Calculated properties

At the DFT-r2SCAN level, Pt$_3$Y$_5$ in I4/mcm shows an atomic volume of 24.3 A^3/atom.
According to DFT-r2SCAN, TlHf4Zr2N7 in No. 166 has an atomic volume of 13.3 A^3/atom.
At the DFT-r2SCAN level, Fe$_2$Ta$_{13}$ in Pnnm shows an atomic volume of 17.4 A^3/atom.
In experiments on Bi2Se3 (Pnma), the volume is 28.11 Å³/atom (diffraction). At the DFT-r2SCAN level, orthorhombic Bi2Se3 in Pnma shows an atomic volume of 29.8 A^3/atom.
According to DFT-r2SCAN, Sn$_2$GaIr$_6$B$_3$ in P$\bar{6}$2m has an atomic volume of 14.7 A^3/atom.
At the r2SCAN+D4 level, ThGaSe$_3$ in R$\bar{3}$ shows an atomic volume of 29.7 A^3/atom.
At the r2SCAN+rVV10 level, ordered Ga$_{1.75}$Al$_{0.25}$O$_3$ in R$\bar{3}$ shows an atomic volume of 9.4 A^3/atom.
According to DFT-r2SCAN, ScMgTmCS$_2$ in P3m1 has an atomic volume of 16.9 A^3/atom.
At the r2SCAN+rVV10 level, Cs$_2$C$_{14}$As$_3$ in P$\bar{1}$ shows an atomic volume of 18.9 A^3/atom.
According to DFT-r2SCAN, Ta3Ga7Al2 in C2/m has an atomic volume of 15.6 A^3/atom.
According to DFT-r2SCAN, CsTiTa2S6 in P63/mcm has an atomic volume of 26.7 A^3/atom.
According to r2SCANh, Ga$_{16}$PtCa$_7$Se$_{16}$S$_{16}$ in P2 has an atomic volume of 23.8 A^3/atom.